crystal; space group; method; remark; heat of formation [eV/atom]; measured
rhombohedral ordered Ga1.5Al0.5O3; R3, No. 146; PW91; -; -2.2; -
rhombohedral Sb2Se3; R-3m; optB88-vdW; doubtful: it includes the strain energy of another functional's geometry; -0.3; Sb2Se3 (Pnma): formation enthalpy -128 kJ/mol (at 298.15 K, by direct synthesis calorimetry)